[MACE-MPA-0 (machine-learned potential)] (11-20) Sn2GeSeTe2 surface [P3m1, #156], film 8.5 angstroms in thickness: surface energy = 0.19 J/m²
[LDA] Ag3Ge [P-6m2], (11-20) surface, 4.3 Å film: surface energy = 1.09 J/m²
[r²SCAN] 3R-MoS2 [R3m], sheet, 2 layers (remark: doubtful): ionization energy = 5.60 eV; vs experimental value: MoS2 (2H monolayer, P63/mmc): ionisation energy 6.02 eV (monolayer, UPS)
[r²SCAN] (10-10) β-diniobium nitride surface [P-31m, #162], film 4.6 angstroms in thickness (remark: doubtful: it includes the strain energy of another functional's geometry): surface energy = 2.75 J/m²
[PW91] CdSb-type zinc monoarsenide (remark: doubtful: it includes the strain energy of another functional's geometry): formation energy = -0.13 eV per atom
[LDA] Hf2CN [R-3m]: density of states within about 0.4 eV of the Fermi level = 0.221 states/eV per atom
[PBEsol+D3(BJ)] MgZn4O5 [R3m, #160], nitrogen dopant on an oxygen site (site 4 of 5), with 20% nitrogen: net spin moment of the cell = 0.954 μB, largest spin moment on one atom = 0.791 μB
[CHGNet 0.3.0 (machine-learned potential)] gallium(III) arsenide: shear modulus (Hill average) = 7.00 GPa, Young's modulus (Hill average) = 17.95 GPa, elastic constant C11 = 22.33 GPa, elastic constant C12 = 9.47 GPa, elastic constant C44 = 7.41 GPa, Poisson's ratio (Hill average) = 0.282; vs experimental value: shear modulus 46.6 GPa, Young's modulus 119 GPa (single crystal), C11 118.8 GPa (zinc blende), C12 53 GPa, C44 59.4 GPa (zinc blende), Poisson's ratio 0.29 (sphalerite)
[GGA-PBE] K3RbF2Cl2 [Pm]: mean distance from Rb to its nearest neighbour = 3.005 Å, mean distance from K to its nearest neighbour = 2.597 Å
[GGA-PBEsol] TaWMo [I4mm], neutral Ta vacancy, 27-atom cell, from the pure elements: formation energy = 5.02 eV
[HSE06@PBE] (11-20) Cd2SSe surface [R3m, #160], film 8.4 angstroms in thickness: ionization energy = 6.43 eV
[r²SCAN] C49 hafnium disilicide [Cmcm, #63]: density of states within about 0.2 eV of the Fermi level = 0.202 states/eV per atom
[TPSS] orthorhombic tridymite (silicon dioxide) [C222_1, #20], (110) facet, film 13.2 angstroms in thickness: calculated band gap = 1.79 eV; vs experimental value: bulk SiO2 (amorphous, fused silica): band gap 9.0 eV (298 K)
[HSE06@PBE] (11-20) calcium nitride bromide surface [R-3m, #166], film 3.7 angstroms in thickness: calculated smallest direct gap = 1.956 eV
[rev-vdW-DF2] rocksalt lead(II) telluride, antimony dopant on a tellurium site, substitution level 1/16 (remark: doubtful): substitution energy = 1.30 eV
[GGA-PBE] tin(IV) sulfide [I4_1/amd, #141]: lattice constant a = 7.462 Å, lattice constant c = 10.54 Å
[r²SCAN+D3(BJ)] Bi2Sb2SeTe5 [Pm, #6], nanosheet, 2-layer stack: electron effective mass = 0.11 electron masses
[GGA-PBEsol] Hf2ZrTiO8 [P-42m, #111], neutral missing hafnium atom, calculated in a cell of 24 atoms: mean outward shift of the defect site's first shell of neighbours = 0.237 Å, largest shift of a host atom = 0.285 Å
[optB88-vdW] Ti2Cu [I4/mmm, #139], hafnium dopant on a titanium site, substitution level 1/18: density of states within about 0.4 eV of the Fermi level = 0.837 states/eV per atom
[PET-OMAD-S (machine-learned potential)] (001) ScAu2 surface [I4/mmm, #139], film 4.4 angstroms in thickness: surface energy = 1.44 J/m²
[LDA] (100) LaSbTe surface [P4/nmm, #129], film 4.4 angstroms in thickness: electron affinity = 4.96 eV
[HSE06@PBE] (110) B3 aluminium phosphide surface, film 7.8 angstroms in thickness: ionization energy = 6.25 eV
[GGA-PBE] GeSiO4 [I-4, #82], boron dopant on a silicon site, substitution level 1/5: lattice constant a = 4.958 Å, lattice constant c = 7.452 Å, mean distance from the doped site to its 4 nearest neighbours = 1.468 Å, change in volume per atom = -4.201 %
[GGA-PBE] Al6As3SbP2 [Cm, #8] (remark: doubtful: it includes the strain energy of another functional's geometry): energy of mixing from Al2AsSb and Al2AsP in the R3m structure = 1.718 meV/atom
[GGA-PBE] HfTi2N3 [I4/mmm, #139]: density of states within about 0.2 eV of the Fermi level = 0.373 states/eV per atom
[GGA-PBE] BaSrZrTiO6 [F-43m, #216]: hole mass (harmonic mean over directions) = 1.234 m_e
[GGA-PBEsol] Mg2CdZnO4 [Pmm2, #25], neutral missing oxygen atom (site 1 of 4), vs. pure elements, 32 atoms/cell: formation energy = 4.54 eV
[GGA-PBEsol] (010) PbHfS3 surface [Pnma, #62], film 5.7 angstroms in thickness: ionization energy = 5.82 eV
[r²SCAN+rVV10] W4SeTe7 [Cm, #8]: lattice constant a = 28.91 Å, lattice constant b = 3.507 Å, lattice constant c = 6.074 Å
[GGA-PBEsol] (11-20) CdHgSe2 surface [P3m1, #156], film 4.3 angstroms in thickness: mean distance to the nearest neighbour = 2.556 Å, distance between the film's outermost nuclei = 2.624 Å, shortest distance between two atoms = 2.553 Å
[mBJ] ScGaP2O8 [P-4, #81] (remark: doubtful): hole mass (harmonic mean over directions) = 6.438 m_e
[r²SCAN] TiHf2C2N [I4mm, #107], neutral missing nitrogen atom, calculated in a cell of 30 atoms: density of states within about 0.4 eV of the Fermi level = 0.217 states/eV per atom